First-principles data

crystal & space group & case & method & remark & result & lab value \\
\hline
copper monoxide (CuO) & P4₂/mmc, no. 131 & under uniaxial strain of +2.4% in the [001] direction, other dimensions fixed & CHGNet 0.3.0 (machine-learned potential) & without LO-TO splitting & highest zone-center phonon 351 cm⁻¹ & unstrained CuO (monoclinic tenorite, C2/c): highest zone-centre phonon = 633.5 cm⁻¹ (powder, in situ Raman) \\
HfZrTi₂Se₈ & P2/m, no. 10 & - & r²SCAN+D3(BJ) & - & volume 24 Å³ per atom & - \\
wurtzite gallium monoarsenide & - & -3% (0001) biaxial strain & HSE06 & - & theoretical smallest direct gap 1.176 eV & unstrained GaAs (sphalerite, F-43m): band gap = 1.42 eV (298 K) \\
YCu₄In & F4̄3m, no. 216 & - & RPBE & - & volume 16 Å³ per atom & - \\
Pb3Hg2Te5 & C2/m & - & MACE-MPA-0 (machine-learned potential) & - & formation energy -0.2 eV per atom & - \\
RhCu2 & I4/mmm & - & rSCAN & doubtful & magnetic moment 0.2 μB per atom & - \\
ScInGa₂O₆ & R3, no. 146 & [11̄00], [112̄0] shear strain component = +1.5% & r²SCAN+rVV10 & - & theoretical smallest direct gap 3.618 eV & - \\
ordered Hf₀.₅Ti₀.₅Si & P2₁/m, no. 11 & +2% [010] uniaxial strain & BLYP & - & theoretical band gap 0.0 eV & - \\
magnesium monosulfide (MgS) & P6₃mc, no. 186 & -1.5% (0001) biaxial strain & HSE06@PBE & - & theoretical band gap 4.5 eV & - \\
ordered Ge₀.₅Si₀.₅O₂ & P2₁/c, no. 14 & +0.5% [100] uniaxial strain & mBJ & - & theoretical smallest direct gap 4.492 eV & - \\
SrCaO2 & Pnma & - & rigid-ion Morse (force field) & - & lowest optical phonon at the zone centre (negative if imaginary) 36.47 cm⁻¹ & - \\
ZrTi2N3 & P-3m1 & P3m1 order with 33% unlike pairs & PBEsol & - & lattice constant a 3.061 Å; lattice constant c 7.486 Å; density 6.258 g/cm³; mean distance to the nearest neighbour 2.145 Å & - \\
α-elemental tin & Fd3̄m, no. 227 & - & PBE & - & Poisson's ratio (Hill average) 0.259; Vickers hardness (empirical estimate) 3.175 GPa; longitudinal speed of sound in a polycrystal 3.462 km/s; transverse speed of sound in a polycrystal 1.974 km/s; elastic Debye temperature 196.8 K & Debye temperature = 210 K (gray, calorimetric, low-temperature limit); Sn (I41/amd): Poisson's ratio = 0.36, Vickers hardness = 5 kgf/mm², or 0.049 GPa, longitudinal speed of sound = 3320 m/s (298 K, rolled), transverse speed of sound = 1.67 km/s (298 K) \\
CoIr & R3̄m, no. 166 & keeping the CoFe lattice & LDA & - & density of states within about 0.2 eV of the Fermi level 1.214 states/eV per atom; mean Fermi velocity 4.442 10⁵ m/s; spin polarisation near the Fermi level 11.55 %; largest spin moment on one atom 0.699 μB & - \\
ordered Ge₀.₅Sn₂.₅N₄ & Pm, no. 6 & +3% (001) biaxial strain & PBE & - & energy relative to the unstrained cell 12.96 meV/atom; mean in-plane stress, positive in tension 4.049 GPa & - \\
CaZn2P2 & P-3m1 & - & PET-OMAD-S (machine-learned potential) & - & volume 19 Å³ per atom & volume = 19.31 Å³/atom (diffraction) \\
ordered Hf₀.₂₅Zr₀.₇₅Se₂ & P4̄3m, no. 215 & - & MACE-MPA-0 (machine-learned potential) & without LO-TO splitting & highest zone-center phonon 215 cm⁻¹ & - \\
Sr₂TiNbO₆ & P4/mmm, no. 123 & (001) in-plane biaxial strain of +3%, no out-of-plane cell relaxation & LDA & - & density of states within about 0.2 eV of the Fermi level 0.230 states/eV per atom & - \\
wurtzite cadmium monosulfide & P6₃mc, no. 186 & - & GW (G0W0 from PBE) & - & theoretical band gap 2.2 eV & band gap = 2.4 eV (295 K) \\
tin(II) oxide (SnO) & - & free-standing 2D crystal & PBEsol & - & electron effective mass 0.92 electron masses & - \\
Ba₃ZrTi₂O₉ & Pmm2, no. 25 & - & PBEsol & - & electron effective mass 0.70 electron masses & - \\
Ge₂SbAsTe₅ & P3m1, no. 156 & +0.5% (0001) biaxial strain & rev-vdW-DF2 & - & lattice constant a 4.233 Å; lattice constant c 16.81 Å; density 6.237 g/cm³; mean distance to the nearest neighbour 2.963 Å; shortest distance from Ge to its first shell of neighbours 2.968 Å; longest distance from Ge to its first shell of neighbours 3.017 Å & - \\
InGaSSe & P3m1, no. 156 & +4.5% (0001) biaxial strain & PBE+D3(BJ) & - & volume 27 Å³ per atom & - \\
Ca₂ZrTiO₆ & I4/m, no. 87 & - & PBEsol & - & density 4.375 g/cm³; mean distance to the nearest neighbour 2.053 Å; lattice constant a 5.478 Å; lattice constant c 7.975 Å; mean distance from the Ca site to its 12 nearest neighbours 2.785 Å & - \\